Simulation summary

When cubic Rb2AgInBr6 in Fm-3m is calculated with GGA-PBEsol, the volume is 32.0 Å³ per atom.
When ScAlB2N4 in P3m1 is calculated with SevenNet-0 (machine-learned potential), the volume is 9.0 Å³ per atom.
When cubic zinc monoxide in F-43m (-4.5% biaxial strain in the (110) plane) is calculated with GGA-PBEsol, the volume is 11.3 Å³ per atom. When unstrained ZnO (P63mc) is measured, the volume is 11.90 Å³/atom (293 K, diffraction).
When rhombohedral MgCu2Zn3O6 in R3 is calculated with SevenNet-l3i5 (machine-learned potential), the volume is 12.2 Å³ per atom.
We ran RPBE on orthorhombic MgZn2Se3 in Imm2 (+4.5% uniaxial strain along [001]) and found that its volume is 25.9 Å³ per atom.
When hexagonal TaNbC2 in P-6m2 (-1.6% biaxial strain in the (0001) plane) is calculated with LDA, the volume is 10.9 Å³ per atom.
When monoclinic Hf3Zr2S10 in C2/m is calculated with PET-OMat-S+D3(BJ) (machine-learned potential), the volume is 21.6 Å³ per atom.
We ran LDA on Cd2SeTe in P3m1 and found that its volume is 30.2 Å³ per atom.
We ran LDA on tetragonal hafnium titanate in P-4m2 (at 6 GPa) and found that its volume is 9.7 Å³ per atom.
We ran GGA-PBEsol on orthorhombic barium diiodide in Pnma and found that its volume is 40.3 Å³ per atom. Measurements on BaI2 (Pnma) find a volume of 42.18 Å³/atom (diffraction).
We ran PET-MAD-S 1.6 (machine-learned potential) on cubic BaSrHf2O6 in Fm-3m and found that its volume is 14.3 Å³ per atom.
We ran PBE+U on orthorhombic CsCo3F10 in Pma2 and found that its volume is 13.4 Å³ per atom.
When hexagonal MnIn2TiO6 in P-6m2 is calculated with LDA, the volume is 11.4 Å³ per atom.
When orthorhombic Sr2HfTiO6 in Amm2 (+3% biaxial strain in the (100) plane) is calculated with r²SCAN, the volume is 13.7 Å³ per atom.
We ran GFN1-xTB (tight binding) on orthorhombic Zr3S4 in Cmmm (-1.5% biaxial strain in the (100) plane) and found that its volume is 21.5 Å³ per atom.
When tetragonal CoCuAl2 in P4/mmm (at 6 GPa) is calculated with GGA-PBEsol, the volume is 11.6 Å³ per atom.
When trigonal TlInN2 in P3m1 (+1% biaxial strain in the (10-10) plane) is calculated with PET-MAD-S 1.6 (machine-learned potential), the volume is 16.7 Å³ per atom.
When MgZn3O4 in P3m1 (+0.8% uniaxial strain along [1-100]) is calculated with LDA, the volume is 11.5 Å³ per atom.
When trigonal GeSi2 in P-3m1 is calculated with GGA-PBE, the volume is 21.5 Å³ per atom.
When monoclinic Cu3In2AlO6 in C2/m (+3% biaxial strain in the (001) plane) is calculated with GGA-PBEsol, the volume is 12.8 Å³ per atom.
When face-centered cubic platinum is calculated with LDA, the volume is 14.8 Å³ per atom. In the lab, it shows a volume of 15.08 Å³/atom (diffraction).
We ran GGA-PBEsol on rhombohedral TiTaNb2Ni8 in R3m and found that its volume is 12.4 Å³ per atom.
When orthorhombic Sr2ZrPbO6 in Amm2 is calculated with CHGNet 0.3.0 (machine-learned potential), the volume is 15.4 Å³ per atom.
We ran GGA-PBEsol on B2 WMo in Pm-3m and found that its volume is 15.5 Å³ per atom.